Computed values

crystal	symmetry	system	functional	remark	result	experimental value
Sc2MoAl2Ga	C2/m	-	r²SCAN	-	mean density of states in a window of roughly ±0.4 eV centred on E_F 0.654 states/eV per atom; highest Gamma-point phonon wavenumber of the calculated cell 427.6 cm-1; energy relative to the composition-weighted average of Sc2MoAl3 and Sc2MoGa3 in their R-3m forms -7.756 meV atom⁻¹	-
Pb3SnSeTe3	P4/mmm	+1% equibiaxial strain in (001)	GAM	-	calculated minimum direct energy gap 0.284 eV	-
Mg4O3F2	C2/m	-	r²SCAN	-	wavenumber of the lowest-lying optical phonon at the Brillouin zone centre (negative if imaginary) 195.3 cm-1; directionally averaged lattice thermal conductivity κ_L at room temperature 12.91 W/(m K); average lattice thermal conductivity of the isotopically pure crystal at room temperature 13.19 W/(m K)	-
Na2InLaIBr5	P1	-	GGA-PBEsol	without LO-TO splitting	highest optical phonon frequency at Γ 162 cm-1	-
AsPO2F6	P-1	at 2 GPa	rVV10	-	atomic volume 12 A^3/atom	-
YCoC2	Amm2	-	RPA@r2SCAN	-	ΔE_f -0.4 eV per atom	-
YZn3Co2	Cmmm	-	PBEsol+SOC	-	magnetic moment per atom 0.3 μB per atom	-
ZnCd2O3	Cmc21	-	HSE	-	directional harmonic mean hole mass ⟨1/m_h*⟩⁻¹ 0.517 mₑ; energy relative to the composition-weighted average of ZnO and CdO in their P63mc forms 3.575 meV atom⁻¹	-
K2Na4BiAs	Pmm2	-	HSE	-	calculated minimum direct energy gap 0.289 eV; G_VRH 8.64 GPa; polycrystalline Young's modulus (Hill) 21.49 GPa; VRH Poisson's ratio 0.244; v_L (polycrystal) 2.997 km s⁻¹; polycrystalline shear wave velocity 1.743 km s⁻¹	-
CaSrAu4	C2/m	-	HISS	-	mean density of states in a window of roughly ±0.4 eV centred on E_F 0.275 states/eV per atom	-
TiMnRhGe	F-43m	+1.6% biaxial strain in the (001) plane	r²SCAN	without LO-TO splitting	highest optical phonon frequency at Γ 272 cm-1	-
Au2AgSb2Sn	P-4m2	-	LDA	doubtful: it includes the strain energy of another functional's geometry	ΔE_f 0.1 eV per atom	-
Zr2S	P63/mmc	-	mBEEF	-	calculated energy gap 0.0 eV	-
Li3TaSe2Te2	Cmm2	-	HISS	without LO-TO splitting	highest optical phonon frequency at Γ 382 cm-1	-
Sc2SnSe3S	Cm	-	PET-OMat-S (machine-learned potential)	-	polycrystalline shear wave velocity 2.284 km s⁻¹; Debye temperature from elastic wave velocities 254.8 K	-
Pb2SnS3	Immm	-	BLYP	-	atomic volume 28 A^3/atom	-
Y2B2O4SeS	Cm	-	GGA-PBEsol	-	effective mass of electrons 1.33 mₑ	-
Mg3Hg2ZnS6	P3m1	-	optB88-vdW	-	effective mass of electrons 0.14 mₑ	-
Ti3Mo2Ge3C8	P3m1	on the lattice of Ti3Mo2Si3C8	BEEF-vdW	-	mean density of states in a window of roughly ±0.4 eV centred on E_F 0.319 states/eV per atom	-
Sr2Ca4TeSeS4	C2	-	rev-vdW-DF2	doubtful: it includes the strain energy of another functional's geometry	energy relative to the composition-weighted average of Sr2Ca4TeSe5 and Sr2Ca4TeS5 in their C2 forms 3.909 meV atom⁻¹	-
Ca2MgO3	Immm	-	r2SCANh	-	calculated energy gap 5.7 eV	-
SnS2	R-3m	+1.5% uniaxial strain along [1-100]	rVV10	without LO-TO splitting	highest optical phonon frequency at Γ 326 cm-1	unstrained SnS2 (P-3m1): highest zone-centre phonon 339 cm⁻¹ (single crystal, room-temperature far-infrared reflectivity)
ZrAuIn	P-6m2	-	HSE	-	elastic constant C44 51.54 GPa; VRH Poisson's ratio 0.288; v_L (polycrystal) 4.281 km s⁻¹; polycrystalline shear wave velocity 2.335 km s⁻¹; Debye temperature from elastic wave velocities 284.2 K	-
Ba4Sr2Se3Te3	P-1	-	r²SCAN	doubtful	effective mass of electrons 0.40 mₑ	-